DFT results

## ZrCuSiAs (space group P4/nmm), +1% biaxial strain in the (001) plane
PET-OMAD-S (machine-learned potential) results
volume per atom: 15.9 Å³/atom

## Ag2CuAl (space group Cm), Cm order with 50% unlike pairs
PET-MAD-S 1.6 (machine-learned potential) results
volume per atom: 15.2 Å³/atom

## Sb2SeTe2 (space group R3m), -1% uniaxial strain along [11-20]
r2SCAN+D3(BJ) results
strain-induced change in total energy: 0.585 meV/atom
uniaxial stress (+ tensile, − compressive): -0.611 GPa

## Ru4Pt2NiAl7 (space group P4mm), -2.4% uniaxial strain along [110], other dimensions held
r²SCAN results
remark: doubtful
strain-induced change in total energy: 9.545 meV/atom

## C15 HfZn2
PBE results
volume per atom: 16.3 Å³/atom
experimental value: volume 16.34 Å³/atom (diffraction)

## MnFeCo3Pt3 (space group R-3m)
PBE results
magnetic moment: 1.47 μB per atom

## ScCu2InO4 (space group P-3m1), -1.5% biaxial strain in the (0001) plane
HSE06 results
calculated Eg^dir: 3.149 eV

## LiI (space group Fm-3m), at 4 GPa
GW (G0W0 from PBE) results
calculated Eg^dir: 6.569 eV
experimental value: LiI (NaCl structure, Fm-3m) at ambient pressure: band gap 6.1 eV

## As2SeS2, isolated sheet, +2% biaxial strain in its plane
HSE06 results
calculated band gap: 2.98 eV

## BaLa2ZrO6 (space group P21/c)
HSE06@PBE results
calculated Eg^dir: 4.029 eV

## AlSb (space group F-43m)
GW (G0W0 from PBE) results
calculated Eg^dir: 2.228 eV
experimental value: smallest direct gap 2.39 eV (zincblende, at zone centre, extrapolated to 0 K)

## Ru2PtNi (space group P4/mmm), -1.2% uniaxial strain along [100]
PBE results
DOS within ~0.2 eV of EF: 1.671 states/eV per atom
mean magnitude of the group velocity on the Fermi surface: 3.014 10⁵ m/s
strain-induced change in total energy: 1.826 meV/atom
uniaxial stress (+ tensile, − compressive): -3.311 GPa

## In2Ga2SSe3 (space group P3m1)
PBE+D4 results
remark: doubtful: the cell isn't fully relaxed
formation energy: -0.53 eV atom⁻¹

## Nb6CP5 (space group P2/m)
revPBE results
formation energy: -0.65 eV atom⁻¹

## ordered W0.5Mo0.5O3 (space group Pm), +1.2% biaxial strain in the (001) plane
optB88-vdW results
remark: doubtful
me*: 0.92 m_e

## SnAl2HfO6 (space group P4/mmm)
PBE results
modulus of rigidity (Hill average): 116.2 GPa
VRH-averaged elastic modulus E: 290.3 GPa
elastic constant C11: 332.2 GPa
elastic constant C12: 146.7 GPa
elastic constant C13: 116.6 GPa

## molybdenum diselenide, isolated sheet, -2.4% uniaxial strain in its plane, at right angles to a shortest lattice vector
Stillinger-Weber (force field) results
remark: without LO-TO splitting
highest optical phonon frequency at Γ: 403 cm^-1

## 8H-silicon carbide, -1% biaxial strain in the (0001) plane
HSE06@PBE results
calculated band gap: 2.63 eV
experimental value: unstrained SiC (8H, P63mc): band gap 2.86 eV (indirect, exciton gap)

## ScInSi2O7 (space group C2/m)
MACE-MPA-0 (machine-learned potential) results
K0: 151 GPa

## In2Ga2AlAs5 (space group R3m), +2% biaxial strain in the (0001) plane
PET-MAD-S 1.6 (machine-learned potential) results
strain-induced change in total energy: 7.671 meV/atom
⟨σ∥⟩ (tension positive): 2.449 GPa

## MnFeNi6 (space group P4/mmm), +1.6% uniaxial strain along [001]
PBE results
volume per atom: 11.3 Å³/atom

## NaCl-type tin antimonide
PBEsol results
K0: 59 GPa

## GeSi3C3Sn (space group R3m)
rev-vdW-DF2 results
formation energy: -0.01 eV atom⁻¹

## CsRbH2 (space group R-3m)
PET-MAD-S 1.6 (machine-learned potential) results
elastic constant C44: 12.83 GPa
isotropic Poisson ratio (VRH): 0.153
polycrystalline longitudinal elastic wave velocity vl: 2.788 km/s
transverse elastic wave velocity in the polycrystal: 1.784 km/s
Debye temperature from elastic constants: 189.3 K